Crystal & Space group & System & observed & Functional & Remark & Result \\
\hline
VAlO3 & R3c & spins alternating (0001) planes & - & GGA-PBE & - & largest spin moment on one atom 1.423 μB; energy relative to the ferromagnetic start 105.3 meV per V atom \\
CoNiBr$_{4}$ & - & two-dimensional structure, both in-plane lattice constants changed by +1.5% & - & LDA & - & largest spin moment on one atom 2.295 μB; energy relative to the unstrained cell 3.225 meV/atom; mean in-plane stress, positive in tension 0.921 N/m \\
Cs$_{2}$MnSe$_{2}$ & Ibam, no. 72 & lattice parameters set to Cs$_{2}$MnTe$_{2}$ values & - & r2SCANh & - & largest spin moment on one atom 4.485 μB \\
Ag$_{3}$Ni$_{3}$CrO$_{8}$ & R$\bar{3}$m, no. 166 & - & - & PBE+U & - & largest spin moment on one atom 2.810 μB \\
EuPbS2 & R-3m & -3% biaxial strain in the (0001) plane & - & GGA-PBE & - & largest spin moment on one atom 6.579 μB; energy relative to the unstrained cell 12.70 meV/atom; mean in-plane stress, positive in tension -2.513 GPa \\
ordered MnSe$_{0.5}$Te$_{0.5}$ & Cm, no. 8 & - & - & AM05 & - & largest spin moment on one atom 4.292 μB \\
NiAs-type MnSe & - & +1% uniaxial strain parallel to [1$\bar{1}$00] & - & r²SCAN & - & largest spin moment on one atom 4.324 μB; energy relative to the unstrained cell 0.544 meV/atom; uniaxial stress, positive in tension 0.890 GPa \\
Cr3ReSi4 & R3 & - & - & GGA-PBEsol & doubtful & largest spin moment on one atom 0.270 μB \\
AgFeSi$_{2}$O$_{6}$ & C2/c, no. 15 & - & - & r²SCAN & - & largest spin moment on one atom 4.180 μB \\
CuSb$_{2}$VO$_{6}$ & P2$_{1}$/c, no. 14 & - & - & r²SCAN & - & largest spin moment on one atom 0.000 μB \\
NaV6Au2O12 & P-3 & - & - & r²SCAN & - & largest spin moment on one atom 1.590 μB \\
orthorhombic YCrO$_{3}$ & - & ferromagnetic order & YCrO3 (orthorhombic perovskite, Pnma): ordered moment 2.45 μB (for Cr, 12 K, neutron powder diffraction) & AM05 & - & largest spin moment on one atom 2.665 μB \\
Gd$_{2}$Ag$_{2}$Pb & P4/mbm, no. 127 & - & - & PBE+U & - & largest spin moment on one atom 6.970 μB \\
NaCrSe$_{2}$ & R$\bar{3}$m, no. 166 & +0.75% uniaxial strain parallel to [1$\bar{1}$00] & unstrained NaCrSe2 (R-3m): ordered moment 2.36 μB (for Cr, powder neutron diffraction) & GGA-PBEsol & - & largest spin moment on one atom 2.798 μB; energy relative to the unstrained cell 0.259 meV/atom; uniaxial stress, positive in tension 0.674 GPa \\
Sr$_{2}$YV$_{3}$O$_{8}$ & P4/mmm, no. 123 & - & - & PBE+U & - & largest spin moment on one atom 1.870 μB \\
CrF$_{3}$ & R$\bar{3}$c, no. 167 & (10$\bar{1}$0)-layered antiferromagnetic order & CrF3 (rhombohedral VF3 type, R-3c): ordered moment 3 μB (for Cr, neutron diffraction) & GGA-PBEsol & - & largest spin moment on one atom 2.660 μB; energy relative to the ferromagnetic start -5.24 meV per Cr atom \\